compound & symmetry & experiment & theory & V/N [Å3/atom] \\
\hline
CuO & P4/nmm, tetragonal & CuO (C2/c): volume 10.13 Å³/atom (diffraction) & rVV10 & 12.1 \\